Simulation summary

Calculations on TiCu$_2$Al [Fm-3m, cubic] ((110) biaxial strain, ε = +1%) with EAM (force field) yield a volume of 14.7 Å³ per atom. As measured, unstrained TiCu2Al (Fm-3m) has a volume of 13.66 Å³/atom (diffraction).
With MS1, we obtain for Ga$_2$SnSi$_3$O$_{11}$ [P1, triclinic] a mean electron mass of 0.60 electron masses.
With PBEsol, we obtain for BeCu$_2$BrCl$_3$ [Cm, monoclinic] a static permittivity of 5.8.
With PET-OMat-S (machine-learned potential), we obtain for InGa3Al4Sb8 [R3m] a bulk modulus of 45 GPa.
Calculations on NS$_2$O [P-1, triclinic] with rVV10 (remark: without LO-TO splitting) yield a top optical phonon of 1103 cm⁻¹.
With SCAN+rVV10, we obtain for Li3SbS4 [P-43m] (+0.5% biaxial strain in the (001) plane) a volume of 21.3 Å³ per atom.
Calculations on cubic Laves phase ZrCo$_2$ with EAM (force field) yield a volume of 13.9 Å³ per atom. In experiments on it, the volume is 13.89 Å³/atom (diffraction).
With HSEsol, we obtain for WPtAg [P4/nmm, tetragonal] ((001) biaxial strain, ε = +1.2%) a volume of 15.7 Å³ per atom.
Calculations on Cu$_3$AsSe$_4$ [P-43m, cubic] with LDA yield an energy of formation of -0.12 eV per atom. When Cu3AsSe4 (I-42m) is measured, the formation enthalpy is -157.2 kJ/mol (298 K, EMF).
Calculations on Mg$_2$MoPt$_3$ [P4/mmm, tetragonal] with MACE-MPA-0 (machine-learned potential) (remark: without LO-TO splitting) yield a top optical phonon of 285 cm⁻¹.
Calculations on CaLa2Hg3 [P4/mmm] with r2SCAN+SOC yield a density of states within about 0.2 eV of the Fermi level of 0.917 states/eV per atom.
With r2SCAN, we obtain for Cd$_3$Hg$_5$S$_6$Se$_2$ [P3m1, trigonal] a density of 6.585 g/cm³, a mean distance to the nearest neighbour of 2.571 Å, a lattice constant a of 4.222 Å, a lattice constant c of 27.62 Å and a mean distance from the Hg site to its 4 nearest neighbours of 2.589 Å.
With PBEsol, we obtain for Sr2LaTaSe6 [R-3] a lowest optical phonon at the zone centre (negative if imaginary) of 32.31 cm⁻¹.
With HSE06+BSE, we obtain for Ba$_2$ZrSnO$_6$ [Fm-3m, cubic] (remark: doubtful: the k-points may have missed a band edge, or a crossing of bands) a binding energy of the lowest direct exciton of 0.651 eV.
Calculations on Au$_6$LiAg [Cmmm, orthorhombic] with r2SCAN yield a longest distance from Ag to its first shell of neighbours of 2.907 Å.
Calculations on AgLaSn [P6$_3$/mmc, hexagonal] (with the lattice vectors of MgLaSn) with r2SCAN+SOC yield a density of states within about 0.2 eV of the Fermi level of 0.369 states/eV per atom.